{"compound": "Ni₂CuAl", "space_group": "Pmmm, #47", "method": "DFT-PBEsol", "formation energy [eV/atom]": -0.4, "measured": "Ni2CuAl (alloy, Pm-3m): formation enthalpy = -155.6 kJ/mol (high-temperature direct reaction calorimetry)"}
{"compound": "Ti₃Ru₂Zn", "space_group": "P4/mmm, #123", "method": "DFT-HSE06", "formation energy [eV/atom]": -0.7}
{"compound": "GaAlSb₂", "space_group": "P2/m, #10", "method": "DFT-r2SCAN", "formation energy [eV/atom]": -0.1}
{"compound": "MgAg₂ZrSe₄", "space_group": "I4̄2m, #121", "method": "DFT-r2SCAN", "formation energy [eV/atom]": -0.9}
{"compound": "Hf₄PbSiAs₆", "space_group": "I4̄2m, #121", "method": "DFT-HSE06", "formation energy [eV/atom]": -0.7}
{"compound": "In₄SnPb₃", "space_group": "C222, #21", "method": "DFT-r2SCAN", "formation energy [eV/atom]": 0.0}
{"compound": "InAlSe2", "space_group": "C2/c", "method": "PET-OMat-S (machine-learned potential)", "formation energy [eV/atom]": -0.7}
{"compound": "WNi3", "space_group": "Pm-3n", "method": "PET-OMat-S (machine-learned potential)", "formation energy [eV/atom]": 0.0}